Computed values

Q: What does EAM (force field) give for FeAg in R-3m (+1.6% biaxial strain in the (10-10) plane)?
A: The volume per atom is 15.2 Å³/atom.

Task: estimate the GGA-PBEsol result for ordered Sn0.25Ge0.75 in No. 156 ([0001] axis strained by +2.4%, remaining dimensions unchanged).
Answer: average distance from each atom to its closest neighbor 2.549 Å, smallest first-neighbour distance of germanium 2.500 Å and first-shell Ge bond distance (max.) 2.705 Å

Q: What does GGA-PBE give for Mo2NbCN2 in No. 156 (at the lattice parameters of Ta2NbCN2)?
A: The ρ × λ parallel to the c axis is 24.55 10⁻¹⁶ Ω m².

Measurements on Li2SrNb2O7 (Cmcm) find a = 18.007, b = 5.598, c = 5.592 Å (diffraction, on the paper's own axes).
Task: estimate the GGA-PBE result for Li2SrNb2O7 in No. 63 (ε_biax = -1.5% in the (001) plane).
Answer: a-axis lattice constant 17.96 Å, b-axis length 5.549 Å, cell parameter along the c axis 5.679 Å, D_calc 4.685 g/cm³, average distance from each atom to its closest neighbor 2.007 Å and smallest first-neighbour distance of oxygen 1.865 Å

Q: What does GGA-PBEsol give for double perovskite Ba2ScNbO6 (ε_biax = -1.6% in the (001) plane)?
A: The D_calc is 6.285 g/cm³, the average distance from each atom to its closest neighbor is 2.161 Å, the smallest first-neighbour distance of scandium is 2.061 Å, the first-shell Sc bond distance (max.) is 2.132 Å and the strain perpendicular to the (001) plane is 1.003 %.

In the lab, Ta2Al3 (phase not stated) shows a formation enthalpy of -94.6 kJ/mol (298 K, Knudsen effusion mass spectrometry).
Task: estimate the GGA-PBEsol result for Ta2Al3 in No. 83.
Answer: formation enthalpy -0.24 eV/atom

Q: What does HSE06@PBE give for Mg2PBr in R3m (-3% biaxial strain in the (11-20) plane)?
A: The theoretical band gap is 1.03 eV.

Q: What does MACE-MPA-0 (machine-learned potential) give for SnSi3C2Ge2 in No. 156?
A: The volume per atom is 16.0 Å³/atom.

Q: What does vdW-DF2 give for WTiO4 in No. 47?
A: The theoretical band gap is 0.00 eV.

Q: What does GW (G₀W₀@PBE) give for Rb2TaNbO6 in Fm-3m (on the lattice of K2TaNbO6)?
A: The theoretical smallest valence-to-conduction band gap at the same k-point is 2.587 eV.

Q: What does LDA give for rhombohedral Bi2Se3 (ε_biax = +2% in the (0001) plane)?
A: The elastic strain energy is 5.484 meV/atom and the average in-plane stress (σxx + σyy)/2 (tensile > 0) is 1.679 GPa.

When TiO2 (P42/mnm) is measured, the volume is 10.39 Å³/atom (diffraction).
Task: estimate the r²SCAN result for TiO2-II.
Answer: volume per atom 10.3 Å³/atom